Simulation summary

r2SCAN meta-GGA run on Zn6Au8Mn (space group R-3) finished: atomic volume = 17.6 Å^3/atom
r2SCAN meta-GGA run on NpCeSr2N4 (space group P2/m) finished: atomic volume = 16.9 Å^3/atom
r2SCAN+rVV10 run on C11H16O3 (space group C222_1) finished: atomic volume = 7.6 Å^3/atom
r2SCAN meta-GGA run on Y4AlSbS9 (space group Aea2) finished: atomic volume = 22.0 Å^3/atom
r2SCAN+rVV10 run on Cd3Ga2Te6 (space group C2) finished: atomic volume = 32.8 Å^3/atom
r2SCAN+rVV10 run on PuRb2CsCl5 (space group Immm) finished: atomic volume = 36.3 Å^3/atom
r2SCAN meta-GGA run on ZnRhNi14 (space group Amm2) finished: atomic volume = 10.9 Å^3/atom
r2SCAN meta-GGA run on Nb3In (space group Cmcm) finished: atomic volume = 18.7 Å^3/atom; vs lab value: Nb3In (Pm-3n): volume 18.64 Å³/atom (diffraction)
r2SCAN meta-GGA run on ZnZr2Hf (space group P4/mmm) finished: atomic volume = 20.8 Å^3/atom
r2SCAN meta-GGA run on MnCr2GeN (space group Pmm2) finished: atomic volume = 12.8 Å^3/atom
r2SCAN meta-GGA run on Ca2NAt (space group P63/mmc) finished: atomic volume = 23.8 Å^3/atom
r2SCAN meta-GGA run on Ca2GeP2 (space group P2_1/c) finished: atomic volume = 22.7 Å^3/atom
r2SCAN+rVV10 run on BrF (space group P212121) finished: atomic volume = 21.9 Å^3/atom
r2SCAN+rVV10 run on Er4O3Br4 (space group Pmm2) finished: atomic volume = 21.0 Å^3/atom
r2SCAN meta-GGA run on Pt9HfSc2 (space group P4/mmm) finished: atomic volume = 15.8 Å^3/atom
r2SCAN meta-GGA run on GaPd9Mn2 (space group P4/mmm) finished: atomic volume = 14.8 Å^3/atom